First-principles data

LDA gives Li2BiAsO6 (No. 146) a cell volume per atom of 11 Å³/atom.
PBE predicts that tetragonal germanium arsenide (100) (9.3 Å film) (remark: doubtful) has a density of states within about 0.2 eV of the Fermi energy of 0.432 states/eV per atom.
PBEsol predicts that the (110) surface of ZrTiSi4 (F222) (6.4 Å film) has a mean distance to the closest neighbouring atom of 2.498 angstrom, a slab thickness d between the centres of the outermost atoms of 5.617 angstrom and a minimum interatomic distance of 2.431 angstrom.
PBEsol gives a (110) slab of cobalt aluminide (about 10 Å thick, with Ti for the outermost Al) a mean distance to the closest neighbouring atom of 2.427 angstrom, a geometric thickness (center to center of the outermost atoms) of 8.267 angstrom and a distance from a substituent to the closest unsubstituted atom of the slab of 2.460 angstrom.
HSE06@PBE gives a sheet of Sn2BiSb3Te8 (Cm) (1 layer) a computed E_gap of 0.9 eV.
r2SCAN+rVV10 gives a nanosheet of Sb2Ge3O9 (No. 176) (1 layer) an E_vac − E_VBM of 6.7 eV.
Experiment gives Ba2SnO4 (I4/mmm) a = 4.146, c = 13.29 Å (powder X-ray diffraction). Experiment gives Ba2SnO4 (I4/mmm) a density of 6.4 g/cm³ (nanostructure, experimental, nanocrystalline powder, hydrostatic in toluene). r²SCAN gives Ruddlesden-Popper barium orthostannate a unit cell dimension a of 4.162 angstrom, a unit-cell parameter c of 13.32 angstrom, a ρ_calc of 6.586 g/cc, a mean distance to the closest neighbouring atom of 2.236 angstrom and an average distance from Sn to its 6 nearest neighbors of 2.078 angstrom.
PBEsol gives zirconium diphosphide (No. 62) an enthalpy of formation of -1.1 eV per atom.
PBEsol predicts that HfZr2N3 (10-10) (No. 164) (5.5 Å film) has a density of states within about 0.2 eV of the Fermi energy of 0.496 states/eV per atom.
r²SCAN gives marcasite-type chromium diantimonide (001) (7.8 Å film) (remark: not the ground state; doubtful: it includes the strain energy of another functional's geometry) a surface energy per unit area of 0.6 J m⁻².
MACE-MPA-0+D3(BJ) (machine-learned potential) gives GeSiN2O (No. 4) a cell volume per atom of 13 Å³/atom.
PBEsol gives L12 TiZn3 an enthalpy of formation of -0.2 eV per atom.